1. CsAu (Pm-3m), external pressure of 3 GPa: LDA+SOC atomic volume 29.8 Å3/atom [lab value: CsAu (Pm-3m) at ambient pressure: volume = 38.60 Å³/atom (293 K, diffraction)]
2. InAlSb₂ (P-4m2): vdW-DF-cx electron effective mass 0.03 mₑ